| Compound | Space group | System | lab value | Theory | Result |
|---|---|---|---|---|---|
| alpha-Pt₂Si | - | ε_biax = +2.4% in the (110) plane | unstrained Pt2Si (I4/mmm): density 16.268 g/cm³ (X-ray); unstrained Pt2Si (tetragonal, I4/mmm): a = 3.93, c = 5.91 Å | PBEsol | a 3.950 Å; unit-cell parameter c 6.094 Å; ρ_calc 14.62 g cm⁻³; mean NN distance 2.494 Å; shortest Pt–X distance (X in the first shell) 2.494 Å; longest Pt–X distance (X = first-shell neighbor) 3.047 Å |
| MoZrSe₄ | #187 | at 6 GPa | - | rev-vdW-DF2 | a 3.410 Å; unit-cell parameter c 12.16 Å; ρ_calc 6.820 g cm⁻³; mean NN distance 2.593 Å; average Zr-site bond length (6 nearest neighbors) 2.637 Å |
| NbTaNa₂O₆ | #25 | at 12 GPa | - | r2SCAN | a 3.867 Å; lattice constant b 7.733 Å; unit-cell parameter c 3.908 Å; ρ_calc 5.908 g cm⁻³; mean NN distance 2.035 Å |
| GaAlIn₂As₄ | #156 | - | - | PBEsol | a 4.147 Å; unit-cell parameter c 13.67 Å; ρ_calc 5.105 g cm⁻³; mean NN distance 2.507 Å; shortest As–X distance (X in the first shell) 2.460 Å; longest As–X distance (X = first-shell neighbor) 2.634 Å |
| Ti₂SrBaO₆ | #123 | ε_biax = +2.4% in the (110) plane | - | PBEsol | a 5.602 Å; unit-cell parameter c 4.031 Å; ρ_calc 5.474 g cm⁻³; mean NN distance 2.139 Å; shortest Ba–X distance (X in the first shell) 2.801 Å; longest Ba–X distance (X = first-shell neighbor) 2.846 Å |
| Li2PdO2 | Immm | - | a = 2.975, b = 3.74, c = 9.354 Å (diffraction, on the paper's own axes), density 4.85 g/cm³ (Li2CuO2 type, single crystal, X-ray density, single-crystal X-ray diffraction) | PBEsol | a 2.988 Å; lattice constant b 3.776 Å; unit-cell parameter c 9.077 Å; ρ_calc 4.939 g cm⁻³; mean NN distance 1.951 Å; shortest Li–X distance (X in the first shell) 1.933 Å |
| Ga₆PdLa | #123 | ε_biax = -2.4% in the (110) plane | unstrained Ga6PdLa (P4/mmm): a = 4.376, c = 7.923 Å (single crystal, single-crystal X-ray diffraction) | PBE | a 4.451 Å; unit-cell parameter c 7.805 Å; ρ_calc 7.137 g cm⁻³; mean NN distance 2.639 Å; shortest Pd–X distance (X in the first shell) 2.595 Å; longest Pd–X distance (X = first-shell neighbor) 2.595 Å |
| BiIn₃Ni₈ | #187 | at 3 GPa | - | PBE | a 4.320 Å; unit-cell parameter c 10.54 Å; ρ_calc 9.973 g cm⁻³; mean NN distance 2.525 Å; shortest In–X distance (X in the first shell) 2.494 Å; longest In–X distance (X = first-shell neighbor) 2.812 Å |